Compound, Symmetry, System, Theory, Remark, Result, measured
tetragonal Si3C, "P-4m2, no. 115", +1.2% equibiaxial strain in (001), r2SCAN, -, relative change in the (001) interplanar spacing -0.771 %, -
orthorhombic LaF3, "Pnma, no. 62", +0.5% uniaxial strain parallel to [100], PET-OMat-S (machine-learned potential), -, mean atomic volume 15 Å³ per atom, unstrained LaF3 (P-3c1): volume 13.69 Å³/atom (diffraction)
orthorhombic ordered Ge0.25Si0.75, "Pmc2_1, no. 26", "[001], [100] shear strain component = +2.25%", PET-MAD-S 1.6 (machine-learned potential), without LO-TO splitting, highest Γ-point phonon frequency 489 cm^-1, "Ge0.25Si0.75 (diamond-type random alloy, Fd-3m): highest zone-centre phonon 502 cm⁻¹ (film, 300 K, Raman scattering)"
monoclinic ordered Cd0.25Zn0.75Se0.5Te0.5, "Pm, no. 6", -, HSE06@PBE, -, theoretical smallest valence-to-conduction band gap at the same k-point 1.461 eV, -
tetragonal Ge, "I4/mmm, no. 139", Immm starting geometry, GFN1-xTB (tight binding), -, theoretical VBM–CBM gap 0.0 eV, -
cubic Na2MoO4, "Fd-3m, no. 227", -, PBEsol, -, theoretical smallest valence-to-conduction band gap at the same k-point 4.333 eV, "optical gap 4.57 eV (absorption edge from [F(R)hv]^2 plot, UV-Vis diffuse reflectance)"
orthorhombic Sr2BiTaO6, "Pmm2, no. 25", -, r2SCAN, doubtful: it includes the strain energy of another functional's geometry, E_form -2.7 eV/atom, -
CoTa2O6, C2/m, -0.8% biaxial strain in the (001) plane, PBEsol, -, lattice parameter a 9.718 angstrom; b-axis lattice constant 3.723 angstrom; c lattice constant 6.531 angstrom; D_calc 8.010 g/cm^3; mean NN distance 1.878 angstrom; minimum distance from Ta to its nearest neighbors 1.824 angstrom, -
monoclinic ordered Sn0.5Si0.5O2, "C2, no. 5", "uniaxially strained by +2% along [100], zero transverse strain", HSE06@PBE, -, theoretical VBM–CBM gap 4.7 eV, -
monoclinic Mn2P2O7, "P2_1/c, no. 14", +1.6% equibiaxial strain in (001), MACE-MPA-0 (machine-learned potential), not the ground state, ΔE vs. the undeformed cell 2.638 meV/atom; half-trace of the in-plane stress tensor (compression negative) 2.147 GPa, -
trigonal SnWS3Se, "P3m1, no. 156", "biaxially strained by +2% in the (0001) plane, cell otherwise fixed", HSE03, doubtful: the gap is so narrow that the bands may be crossed or inverted, theoretical VBM–CBM gap 0.1 eV, -
trigonal Mg6SeTe5, "P3m1, no. 156", "[1-100], [0001] shear strain component = +5.4%", MACE-MPA-0 (machine-learned potential), -, ΔE vs. the undeformed cell 3.262 meV/atom; shearing stress 0.594 GPa, -